First-principles data

Calculations on Mg2In2Ga15 (R-3m) with r2SCAN yield a volume per atom of 19.9 Å³/atom.
With r2SCAN+rVV10, we obtain for triclinic C4H9NaO7 (P-1) a volume per atom of 9.0 Å³/atom. As measured, C4H9NaO7 (P-1) has a volume of 9.43 Å³/atom (15 K, diffraction).
With r2SCAN+rVV10, we obtain for NaPb2CeTe4 (P2/m) a volume per atom of 33.8 Å³/atom.
Calculations on orthorhombic Rh3PtSi2 (Pmc21) with r2SCAN yield a volume per atom of 13.5 Å³/atom.